Calculated properties

[DFT (PBE)] zirconium(IV) oxide (space group Ccce), -3.6% biaxial strain in the (110) plane: lattice parameter a = 4.939 Å, b = 5.197 Å, c-axis length = 5.090 Å
[DFT (r2SCAN)] BaN8OSi6 (space group Cm), gallium-for-silicon substitution (GaSi) (next to 3 N and 1 O), on 1 of 12 sublattice sites: lattice parameter a = 10.86 Å, b = 8.210 Å, c-axis length = 4.896 Å, average bond length at the dopant site (4 nearest neighbors) = 1.855 Å, volume change per atom = 2.135 %
[rev-vdW-DF2] MoSeTe (space group P6_3mc): lattice parameter a = 3.419 Å, c-axis length = 13.49 Å, crystallographic density D_x = 7.357 g/cc, mean nearest-neighbour distance = 2.610 Å, average layer-to-layer distance = 6.747 Å
[DFT (PBEsol)] nickel monosilicide (space group Pmmn): lattice parameter a = 2.966 Å, b = 3.253 Å, c-axis length = 4.686 Å [measured: a = 3.027 Å (powder XRD, on the paper's own axes)]